Computed values

crystal	space group	system	experimental value	functional	remark	result
InAl2P2Sb	P3m1	-	-	r²SCAN	doubtful: the average over energy may be far from the value at the Fermi level itself, and can even change the other way	density of states N(E) averaged over approximately E_F ± 0.4 eV 0.095 states/eV per atom
Ag9Cu	P4/mmm	(101) surface, 11.3 Å film	-	r²SCAN	-	density of states N(E) averaged over approximately E_F ± 0.2 eV 0.269 states/eV per atom
HfZrCu6	Pmm2	-	-	r²SCAN	-	density of states N(E) averaged over approximately E_F ± 0.4 eV 0.465 states/eV per atom
V2Co3Ni	C2	-	-	MACE-MPA-0 (machine-learned potential)	-	ΔH_f -0.10 eV/atom
In2Ga3AlAs6	P2	-	-	HSEsol	-	calculated largest energy gap near the Fermi level 1.002 eV; calculated ε(lowest unoccupied) − ε(highest occupied) 1.002 eV
Fe2Co3	R-3m	(0001) surface, 10.1 Å film	-	PBEsol	not the ground state	surface energy per unit area 2.72 J/m²
Ag2HgI4	I-42m	(101) facet, 17.0 Å film	Ag2HgI4 (I-4): band gap = 2.45 eV (nanostructure, diffuse reflectance)	r²SCAN	-	calculated band-gap energy 1.81 eV
Fe2Pd8Au	-	thin film exposing the (001) face, about 12 Å thick (on the ordered crystal's own axes), with Ni for the outermost Pd	-	HSE12s	-	density of states N(E) averaged over approximately E_F ± 0.2 eV 0.328 states/eV per atom; spin polarization near the Fermi level -29.88 %; largest on-site spin moment 3.978 μ_B
NbCu2	P6/mmm	(11-20) facet, 10.6 Å film	-	r2SCAN+SOC	-	calculated band-gap energy 0.00 eV
Y3MnAl3Ge2	P-62m	(10-10) facet, 11.9 Å film	-	PBEsol+DMFT	not the ground state	highest long-lived on-site d-electron moment in the paramagnetic (PM) phase 2.679 μ_B; largest instantaneous d-electron local moment 3.026 μ_B
Au2AgIn2Sn	P-4m2	Ge substituting for Sn, 1 in 4	-	HSE06	-	density of states N(E) averaged over approximately E_F ± 0.4 eV 0.313 states/eV per atom
ordered Zr0.6Ti0.4S2	C2/m	freestanding sheet, 2 layers	-	HSE06+D3(BJ)	-	calculated min. direct gap 1.412 eV